PET-OMat-S (machine-learned potential) predicts that zirconium iron cobalt silicide (ZrFeCoSi) (P4_222) has a lowest ω_opt(Γ) (< 0 if imaginary) of 80.70 1/cm.
GGA-PBEsol gives the Mo-Pt-Ni compound Mo6PtNi2 (P-3m1) a calculated density of 11.42 g/cm3, an avg. NN distance r_NN of 2.654 Å, a lattice constant a of 2.696 Å, a unit-cell parameter c of 20.53 Å and a mean Mo-site bond distance (CN = 12) of 2.747 Å.
HSE06+D3 gives C14H8N2Se3 (Pca2_1) a calculated E_g (direct) of 1.949 eV and a hole effective mass (harmonic mean over directions) of 3.961 m0.
GGA-PBEsol gives Cd6Zn4Se2TeS7 (Pm) a volume of 24 Å³ per atom.
r²SCAN gives the V-Ag compound VAg8 (I4/mmm) (FM ordering) a total magnetic moment per atom of 0.4 μB/atom.
HSE gives WNb3C2N2 (P3m1) a volume of 11 Å³ per atom.
HSE gives the Pt-Co-Al compound Pt2CoAl4 (P4/mmm) an E_f of -1.0 eV atom⁻¹.
r²SCAN predicts that hafnium titanium nickel silicide (HfTiNi4Si4) (Cmmm) has a calculated density of 7.291 g/cm3, an avg. NN distance r_NN of 2.360 Å, a lattice constant a of 5.179 Å, a unit cell dimension b of 9.737 Å, a unit-cell parameter c of 5.179 Å and a mean Ti-site bond distance (CN = 16) of 2.938 Å.
r2SCAN+D3(BJ) gives C11H20N2O3 (P1) (at 4 GPa) a volume of 7 Å³ per atom. In the lab, C11H20N2O3 (P1) at ambient pressure shows a volume of 8.64 Å³/atom (298 K, diffraction).
GGA-PBEsol predicts that scandium rhodium hydride (ScRhH6) (R-3m) has a bulk modulus of 94 GPa.
EAM (force field) predicts that the Mo-Ag compound MoAg (Pmma) has a bulk modulus of 137 GPa.
r²SCAN gives titanium niobium nitride (Ti4NbN5) (I4/mmm) a calculated density of 6.004 g/cm3, an avg. NN distance r_NN of 2.110 Å, a lattice constant a of 3.030 Å, a unit-cell parameter c of 21.35 Å and a mean Nb-site bond distance (CN = 6) of 2.157 Å.
r²SCAN gives ordered Mg0.25Hg0.75S (R3m) (ε_biax = +4.5% in the (11-20) plane, all other strains zero) an avg. NN distance r_NN of 2.596 Å, a d_min(S–first shell) of 2.538 Å and a maximum distance from S to its first-shell neighbors of 2.662 Å.
LDA predicts that ordered Ba0.5Sr0.5Cl2 (P4/mmm) (biaxial ε_∥ = +0.8%, (110) plane) has an electron effective mass m* of 0.39 m0.
rev-vdW-DF2 gives SOBr2 (P2_1/m) (remark: doubtful) a hole effective mass (harmonic mean over directions) of 1.494 m0.
r²SCAN predicts that copper tin telluride (CuSn2Te3) (Immm) (+2.4% uniaxial deformation along [100]) has a volume of 28 Å³ per atom.
GGA-PBEsol predicts that scandium zirconium phosphide (ScZrP2) (R-3m) (+2.4% uniaxial deformation along [0001]) has a volume of 18 Å³ per atom.
SevenNet-l3i5+D3(BJ) (machine-learned potential) gives LuInCl2Br4 (C2) a G_VRH of 6.33 GPa, a Young's modulus E in the Hill approximation of 16.32 GPa and a Voigt-Reuss-Hill Poisson ratio ν_VRH of 0.290.
r²SCAN gives LuNi2 Laves phase a mean density of states in a window of roughly ±0.2 eV centred on E_F of 0.583 states/eV per atom.
GGA-PBEsol gives molybdenum germanide (MoGe2) (P6_222) (biaxial ε_∥ = +0.75%, (0001) plane) a calculated E_gap of 0.0 eV. In the lab, unstrained MoGe2 (phase not stated) shows a band gap of 0 eV (metallic, no gap).
optB88-vdW predicts that Pd2CuSn (P4/mmm) (remark: without LO-TO splitting) has a highest Γ-point phonon frequency of 181 1/cm.
GGA-PBEsol predicts that beta-Ge3N4 (strained +2.4% in shear between [1-100] and [11-20]) has a calculated E_g (direct) of 1.969 eV.
MS-PBEl gives Sn6S2PoTe3 (C2/m) (remark: doubtful: it includes the strain energy of another functional's geometry) an E_f of -0.2 eV atom⁻¹.
PBEsol+DMFT gives SrCo2GeP (Cm) a largest lasting magnetic moment of any d shell in the paramagnetic regime of 0.273 μB, a maximum instantaneous local moment of a d shell of 1.393 μB and a quasiparticle mass enhancement of 1.419.